First-principles data

## S1 Se1 Ti1 in I2_12_12_1
PET-MAD-S 1.6+D3(BJ) (machine-learned potential) results
atomic volume: 26 Å³/atom

## Bi2 Ge1 S2 Te2 in Pmm2, at p = 1 GPa
r²SCAN+SOC results
atomic volume: 30 Å³/atom

## C1 Cl3 F3 Si1 in C2/m, +0.8% axial strain in the [100] direction
HSE06+D3 results
atomic volume: 22 Å³/atom
measured: unstrained C1 Cl3 F3 Si1 (C2/m): volume 21.24 Å³/atom (diffraction)

## C2H3AuClN in P2_1/m, at p = 0.5 GPa
r²SCAN+D3(BJ) results
atomic volume: 13 Å³/atom